[r2SCAN] MgO (Fm-3m): B0 = 174 GPa [experimental value: bulk modulus 160.3 GPa (periclase)]
[PET-OMAD-S (machine-learned potential)] Hf2N2S (P63/mmc): B0 = 175 GPa
[PBE] Ge3C (P63mc): B0 = 83 GPa
[PBEsol] B1 HfN: B0 = 293 GPa [experimental value: bulk modulus 260 GPa]